First-principles data

Calculations on orthorhombic AgCu₄NiSn₂ (Amm2, no. 38) (biaxially strained by +0.5% in the (100) plane) with DFT-PBEsol yield a unit-cell edge length a of 4.331 Å, a b lattice parameter of 5.544 Å, a c of 9.596 Å, a density ρ of 9.487 g/cm³, an average nearest-neighbor distance ⟨dNN⟩ of 2.630 Å and a min. Ni–1NN distance of 2.649 Å.
Measurements on CTi (Fm-3m) find a formation enthalpy of -186 kJ/mol, or -0.9639 eV/atom (298 K, calorimetry). With PET-OMat-S (machine-learned potential), we obtain for hexagonal CTi (P6̄m2, no. 187) a formation energy per atom of -0.2 eV/atom.
With DFT-PBE, we obtain for tetragonal ordered Zr₁.₅Ti₁.₅InC (P4̄m2, no. 115) (biaxially strained by +1.5% in the (001) plane) an average DOS within approximately ±0.2 eV of the Fermi level of 0.704 states/eV per atom, a strain energy per atom of 6.129 meV per atom and a mean in-plane stress σ∥ (positive = tensile) of 4.277 GPa.
With DFT-PBEsol, we obtain for PbGeO2Te (I4mm) a density ρ of 8.125 g/cm³, an average nearest-neighbor distance ⟨dNN⟩ of 2.348 Å, a unit-cell edge length a of 3.631 Å, a c of 13.63 Å and an average distance from the Ge site to its 4 nearest neighbors of 2.018 Å.
Calculations on monoclinic ordered Hf₀.₂₅Zr₀.₇₅O₂ (C2/m, no. 12) with DFT-PBE yield a cell volume per atom of 11 Å^3/atom.
With DFT-PBEsol, we obtain for tetragonal As₃Hg₄Na (P4/mmm, no. 123) (remark: doubtful: it relaxed to a cell whose proportions differ from the given one's by over 8%) an average DOS within approximately ±0.2 eV of the Fermi level of 0.247 states/eV per atom.
With HSE06@PBE, we obtain for an atomically thin sheet of HO₃PSn (uniaxial strain of +0.75% in the sheet plane, transverse to the shortest primitive vector) a computed direct band gap of 5.339 eV.
Calculations on orthorhombic ordered Sn₀.₅Ge₀.₅O₂ (Cmmm, no. 65) (biaxially strained by -1.5% in the (010) plane) with DFT-PBEsol yield an electron effective mass of 0.19 m_e.